Calculated properties

Formula & Space group & System & Functional & Remark & Result & expt. \\
\hline
2H-CuAlO2 & P63/mmc & (11-20) surface, 7.1 Å film & rigid-ion Morse (force field) & - & E_surf 1.49 J m-2 & - \\
galena (PbS) & - & neutral S-on-Pb antisite defect, in the lead-rich limit, using a cell of 32 atoms & PBEsol & - & energy of formation 4.00 eV & - \\
SnSi2Ge3 & I-4m2 & neutral Ge-on-Si antisite, 30-atom cell, from the pure elements & MACE-MPA-0 (machine-learned potential) & - & energy of formation -0.12 eV & - \\
CdZn2Mg3Te6 & P31m & (10-10) facet, film thickness 13.4 Å & r2SCAN & - & electron affinity 3.39 eV & - \\
alpha-cristobalite SiO2 & P4_12_12 & (100) facet, film thickness 5.1 Å & HSE06 & - & computed band gap 7.42 eV & bulk SiO2 (amorphous, fused silica): band gap = 9.0 eV (298 K) \\
IrRuSi4 & R-3m & (11-20) facet, film thickness 8.0 Å & PBE & - & avg. NN distance rNN 2.419 angstrom; geometric slab thickness excluding atomic radii 6.212 angstrom; minimum interatomic distance 2.410 angstrom & - \\
AlRu & - & thin (110)-oriented layer, ca. 11 Å thick, outermost aluminum exchanged for germanium & PBEsol & - & work function 4.77 eV & - \\
GeSc2Te4 & I-4m2 & (100) surface, 8.7 Å film & HSE06 & - & computed lowest direct bandgap 1.146 eV & - \\
Ca2SbCl & P3m1 & (11-20) facet, film thickness 11.4 Å & HSE06@PBE & - & electron affinity 2.42 eV & - \\
AlRu2Nb & Fm-3m & neutral Nb vacancy, periodic cell with 32 atoms & LDA & - & D(E) averaged from about 0.4 eV below to about 0.4 eV above EF 0.435 states/eV per atom & - \\
hexagonal GaInO3 & - & (10-10) facet, film thickness 11.5 Å & PBE+D3(BJ) & - & computed lowest direct bandgap 1.170 eV & bulk GaInO3 (β-Ga2O3 type, C2/m): band gap = 3.3 eV (approximate) \\
Ga5P2As3 & R3m & - & PET-OMat-S (machine-learned potential) & - & volume 22.6 Å^3/atom & - \\
tetragonal BiOBr & P4/nmm & atomically thin sheet, 1 ML & r²SCAN+D3(BJ) & - & computed band gap 2.88 eV & bulk BiOBr (P4/nmm): optical gap = 2.64 eV (powder, indirect, diffuse reflectance Tauc plot) \\
zinc-blende GaP & - & (110) facet, film thickness 11.5 Å & HSE06@PBE & - & electron affinity 3.95 eV & electron affinity = 3.74 eV ((110) face, photoemission ionisation energy less the band gap) \\
1H-AlCaSi & P-6m2 & (11-20) facet, film thickness 4.2 Å & r2SCAN & - & D(E) averaged from about 0.2 eV below to about 0.2 eV above EF 1.056 states/eV per atom & - \\
2H-WSSe & - & atomically thin sheet, 1 ML & rev-vdW-DF2 & doubtful & electron affinity 3.38 eV & - \\
Si3C & C2/m & B substitutional on C, x_B = 25% & PBE & - & D(E) averaged from about 0.4 eV below to about 0.4 eV above EF 0.116 states/eV per atom & - \\
AlGa5Sb6 & Pm & - & LDA & - & average bond length from Ga to its 4 closest atoms 2.625 angstrom & - \\
AlGa3InP5 & R3m & (11-20) facet, film thickness 5.9 Å & PBEsol & - & electron affinity 5.03 eV & - \\
LiCl & - & thin (110)-oriented layer, ca. 7 Å thick, outermost lithium exchanged for copper & PBEsol & - & ionization potential 5.45 eV & - \\
GaNiS2Br2 & - & atomically thin sheet & PBEsol & - & work function 5.50 eV & - \\
CrBr2 & C2/m & atomically thin sheet, 2-layer stack & r²SCAN+rVV10 & not the ground state & maximum local spin moment 3.553 μ_B & - \\
C11b WSi2 & - & (001) facet, film thickness 3.9 Å & PBEsol & - & work function 4.51 eV & WSi2 (I4/mmm): work function = 4.62 eV \\
ilmenite TiCdO3 & R-3 & (10-11) facet, film thickness 17.3 Å & PBEsol & - & avg. NN distance rNN 1.924 angstrom; geometric slab thickness excluding atomic radii 16.71 angstrom; minimum interatomic distance 1.757 angstrom & - \\